{"formula": "cubic intermetallic CrFeCoGa", "sg": "F4̄3m, no. 216", "case": "(110)-oriented surface, film thickness 4.0 Å", "xc": "GGA-PBEsol", "surface energy [J m⁻²]": 2.24}
{"formula": "Rb2CoF4", "sg": "I4/mmm", "case": "(001) surface, 20.5 Å film", "xc": "MS0", "remark": "doubtful", "computed band gap [eV]": 0.00}
{"formula": "antiperovskite Ca3SnO", "sg": "Pm-3m", "case": "Sb substituting for Ca, 1 in 21", "xc": "HSE06", "computed maximum gap around the Fermi energy [eV]": 0.320, "computed E_LUMO − E_HOMO [eV]": 0.000}
{"formula": "Mo₂C (molybdenum carbide)", "case": "film, in (112̄0) orientation,, roughly 10 Å in thickness, outermost Mo sites occupied by Cr", "xc": "GGA-PBEsol", "D(E) averaged from about 0.2 eV below to about 0.2 eV above EF [states/eV per atom]": 0.779, "spin polarization near the Fermi level [%]": 22.12, "largest local magnetic moment (spin contribution) [Bohr magnetons]": 1.515}
{"formula": "Hf4ZrC5", "sg": "I4/m", "case": "(110) surface, 15.5 Å film", "xc": "HISS", "computed band gap [eV]": 0.00}
{"formula": "tetragonal La₂Co₃PtAs₄ (lanthanum cobalt platinum arsenide)", "sg": "P4̄m2, no. 115", "case": "La_Co⁰ center (4-fold site), supercell of 30 atoms", "xc": "r²SCAN", "D(E) averaged from about 0.4 eV below to about 0.4 eV above EF [states/eV per atom]": 0.375, "spin polarization near the Fermi level [%]": 1.04, "net spin magnetisation per cell [Bohr magnetons]": 2.704, "largest local magnetic moment (spin contribution) [Bohr magnetons]": 1.533}
{"formula": "SrCu2As2", "sg": "P4/nmm", "case": "(100) surface, 8.5 Å film", "lab value": "bulk SrCu2As2 (I4/mmm): band gap = 0 eV (metallic, no gap)", "xc": "HSE12s", "computed band gap [eV]": 0.00}
{"formula": "CrAl2", "sg": "Cmcm", "case": "neutral Cr vacancy, 48-atom cell", "xc": "r²SCAN+rVV10", "D(E) averaged from about 0.4 eV below to about 0.4 eV above EF [states/eV per atom]": 0.336, "spin polarization near the Fermi level [%]": -2.60, "net spin magnetisation per cell [Bohr magnetons]": 2.791, "largest local magnetic moment (spin contribution) [Bohr magnetons]": 2.501}
{"formula": "tetragonal intermetallic Sr₂Mg₃GaSn₄", "sg": "P4̄m2, no. 115", "xc": "MGGAC", "D(E) averaged from about 0.4 eV below to about 0.4 eV above EF [states/eV per atom]": 0.198}
{"formula": "In3Ga3STe5", "case": "sheet", "xc": "r²SCAN-L", "remark": "doubtful", "electron affinity (EA) [eV]": 3.90}
{"formula": "rhombohedral intermetallic Ba₂PtCu", "sg": "R3m, no. 160", "case": "(112̄0)-oriented surface, film thickness 6.7 Å", "xc": "r²SCAN", "vacuum work function [eV]": 2.47}
{"formula": "In2Ga3PAs4", "sg": "Cm", "case": "neutral As vacancy (next to 2 Ga and 2 In), 30-atom cell, from the pure elements", "xc": "GGA-PBEsol", "remark": "doubtful", "E_form [eV]": 2.48}